DFT results

Within hybrid DFT (HSE06), Th2Se5 (Pbcn) (on the r2SCAN structure) is found to have a calculated band gap of 1.36 eV.
sodium metaborate (NaBO2) (R-3c) was studied in r2SCANh, where its calculated band gap equals 5.81 eV.
Experimentally, GaV4S8 (F-43m) has a band gap of 0.2 eV (single crystal, 300 K, extrapolation of the optical conductivity edge). Within PBEsol-1/2, GaV4S8 (F-43m) (on the r2SCAN structure) is found to have a calculated band gap of 0.00 eV.
Measurements on KSb5S8 (Pc) find an optical gap of 1.82 eV (crystalline). KSb5S8 (Pc) (structure from r2SCAN with the rVV10 vdW correction) was studied in r2SCANh, where its calculated band gap equals 2.26 eV.
szomolnokite (FeSO4·H2O) was studied in rev-vdW-DF2, where its calculated band gap equals 0.37 eV.
PbBi2S4 (Pnma) was studied in r2SCAN+rVV10, where its calculated band gap equals 1.23 eV.
Measurements on MoO3 (Pnma) find an optical gap of 3.05 eV (direct edge, optical spectra). alpha-molybdic anhydride (structure from r2SCAN with the rVV10 vdW correction) was studied in QSGW, where its calculated band gap equals 4.57 eV.
Within revPBE+D3, Zn2CaP2 (P-3m1) is found to have a calculated band gap of 0.86 eV.
When Cs3Sb2I9 (P-3m1) is measured, the band gap is 2.04 eV (2D layered, approximate). Cs3Sb2I9 (P-3m1) was studied in r2SCAN, corrected for spin-orbit coupling, where its calculated band gap equals 1.52 eV.
BSb (F-43m) (on the r2SCAN structure) was studied in LC-ωPBE, where its calculated band gap equals 5.36 eV.
Measurements on Hg3AsS4Br (P63mc) find a band gap of 2.43 eV (optical absorption). Within B3LYP, Hg3AsS4Br (P6_3mc) (with r2SCAN cell and atomic positions) (remark: it relaxed far from the starting structure) is found to have a calculated band gap of 2.72 eV.
Within G0W0 from PBE, CsTa3O12Se2 (P-3m1) (with r2SCAN cell and atomic positions) is found to have a calculated band gap of 4.52 eV.
In experiments on B6P (R-3m), the band gap is 3.4 eV (rhombohedral, 298 K, indirect). boron subphosphide (B6P) (R-3m) (with r2SCAN cell and atomic positions) was studied in r2SCAN0, where its calculated band gap equals 3.98 eV.
As measured, KI (Fm-3m) has a band gap of 6.32 eV (from Wannier series limit, n=1 and 2 lines, optical exciton series). rock salt potassium iodide (structure from r2SCAN with the rVV10 vdW correction) was studied in G0W0 from r2SCAN, where its calculated band gap equals 6.58 eV.
In the lab, SnAg2BaS4 (I222) shows a band gap of 1.77 eV (powder, UV-Vis-NIR diffuse reflectance). SnAg2BaS4 (I222) was studied in HSE06, corrected for spin-orbit coupling, where its calculated band gap equals 1.42 eV.
Within PBE0, lithium trivanadate (LiV3O8) (P2_1/m) is found to have a calculated band gap of 3.79 eV.
Measurements on WSe2 (P63/mmc) find a band gap of 1.16 eV (single crystal, indirect, photocurrent spectroscopy). 2H-WSe2 (P63/mmc) (on the r2SCAN+rVV10 structure) was studied in mTASK, where its calculated band gap equals 1.53 eV.
In the lab, Tl6SeI4 (P4/mnc) shows a band gap of 1.86 eV (single crystal, indirect). Within DD-r2SCANH with spin-orbit coupling, thallium selenide iodide (Tl6SeI4) (P4/mnc) (structure from r2SCAN with the rVV10 vdW correction) is found to have a calculated band gap of 2.05 eV.
tugarinovite (molybdenum(IV) oxide) was studied in r2SCANh, where its calculated band gap equals 0.00 eV.
When BP (F-43m) is measured, the band gap is 2.0 eV (zinc blende). zinc blende boron monophosphide (F-43m) was studied in r2SCAN-L, where its calculated band gap equals 1.42 eV.
Measurements on SnSe (Pnma) find a band gap of 0.85 eV (300 K, infrared absorption edge). Within CAM-B3LYP, α-stannous selenide (structure from r2SCAN with the rVV10 vdW correction) is found to have a calculated band gap of 3.31 eV.
Within G0W0 from r2SCAN, KSbSe2 (P-1) (structure from r2SCAN with the rVV10 vdW correction) is found to have a calculated band gap of 2.45 eV.
Measurements on Cs2SnP2Se6 (P21/c) find a band gap of 2.06 eV (monoclinic). Within HSE06 with spin-orbit coupling, Cs2SnP2Se6 (P21/c) (on the r2SCAN+rVV10 structure) is found to have a calculated band gap of 2.69 eV.
L21 SnTiRu2 was studied in DFT (r2SCAN), where its calculated band gap equals 0.11 eV.
In the lab, BaV2O8Se (Pnma) shows a band gap of 2.13 eV (powder, UV-vis diffuse reflectance). Within hybrid DFT (HSE06), BaV2O8Se (Pnma) (with r2SCAN cell and atomic positions) is found to have a calculated band gap of 3.25 eV.
Within DD-r2SCANH with spin-orbit coupling, Li2WO6Te (P2_1/c) (with r2SCAN cell and atomic positions) is found to have a calculated band gap of 5.89 eV.
As measured, IrAs2 (P21/c) has an optical gap of 1.0 eV (arsenopyrite type, powder, 298 K, approximate value, diffuse reflectance). Within hybrid DFT (HSE06), iridarsenite (iridium diarsenide) (with r2SCAN cell and atomic positions) is found to have a calculated band gap of 1.31 eV.
Experiment gives Sr2TiO4 (I4/mmm) a band gap of 3.25 eV (powder, photoelectrochemical photocurrent spectrum). Ruddlesden-Popper distrontium titanate (with r2SCAN cell and atomic positions) was studied in DD-r2SCANH with spin-orbit coupling, where its calculated band gap equals 4.31 eV.
Within vdW-DF2, scandium trichloride (ScCl3) (R-3) is found to have a calculated band gap of 3.46 eV.
In the lab, Nd2Te3 (Th3P4 type, I-43d) shows a band gap of 0.6 eV. dineodymium tritelluride (Nd2Te3) (Pnma) was studied in LAK (remark: 4f levels left out), where its calculated band gap equals 0.46 eV.
Experiment gives PbHfO3 (Pbam) a band gap of 3.4 eV (perovskite, optical measurement). antiferroelectric orthorhombic lead hafnium oxide was studied in DFT (LDA), where its calculated band gap equals 2.62 eV.
orthorhombic yttrium(III) fluoride (Pnma) was studied in B3LYP, where its calculated band gap equals 10.10 eV.